Calculated properties

When ordered Mg0.5Cd0.5Al1.5Ga0.5O4 (space group No. 160) is calculated with HSE06@PBE, the calculated band gap is 4.81 eV.
We ran DFT-PBE on the (110) surface of chalcopyrite CuInSe2 (space group I-42d) (6.2 Å film) and found that its calculated band gap is 0.82 eV. In experiments on bulk CuInSe2 (chalcopyrite, I-42d), the band gap is 1.01 eV (300 K).
When Ba2CaWO6 (space group No. 87) is calculated with r2SCANh, the calculated band gap is 4.14 eV. Experiment gives Ba2CaWO6 (I4/m) an optical gap of 3.6 eV (at room temperature, from the onset of optical absorption).
When the InGaAlBSb4 (010) surface (space group No. 8) (film thickness 4.3 Å) is calculated with DFT-r2SCAN, the calculated band gap is 1.31 eV.
We ran DFT-PBE on the ordered Ge0.5Si0.5O2 (010) surface (space group No. 7) (film thickness 21.2 Å) and found that its calculated band gap is 2.87 eV.
We ran HSE06@PBE on a sheet of ordered Ba0.25Ca0.75BiS2F and found that its calculated band gap is 1.18 eV.
We ran r2SCAN+rVV10 on NbVO5 (space group No. 8) and found that its calculated band gap is 2.09 eV.
When alumotantite (AlTaO4) is calculated with DFT-PBEsol, the calculated band gap is 3.36 eV.
When GeSi2N4 (space group No. 11) is calculated with DFT-HSE06, the calculated band gap is 5.14 eV.
We ran LDA (VWN) on a (100) film of LaGaAl (about 13 Å thick (on the ordered crystal's own axes)) and found that its calculated band gap is 0.00 eV.
When the (100) surface of rutile GeO2 (space group P42/mnm) (4.4 Å film) is calculated with DFT-HSE06, the calculated band gap is 4.25 eV. In experiments on bulk GeO2 (rutile, P42/mnm), the optical gap is 5.35 eV (direct-allowed transition).
We ran PBE+U on ordered Ba0.5Ca0.5HfO3 (space group No. 121) and found that its calculated band gap is 4.22 eV.
We ran HSE06@PBE on the RbGeCl3 (100) surface (space group No. 11) (film thickness 16.4 Å) and found that its calculated band gap is 4.67 eV. As measured, bulk RbGeCl3 (P21/m) has an optical gap of 3.9 eV (powder, UV-visible absorption edge).
When the (10-10) surface of MgZnSe2 (space group P63mc) (10.8 Å film) is calculated with GLLB-SC, the calculated band gap is 2.79 eV.
We ran DFT-PBEsol on the Mn2Fe2Co (010) surface (space group No. 8) (film thickness 3.6 Å) (remark: doubtful) and found that its calculated band gap is 0.00 eV.
We ran HSEsol on the (100) surface of TiWO5 (space group Pmn21) (9.5 Å film) and found that its calculated band gap is 2.39 eV.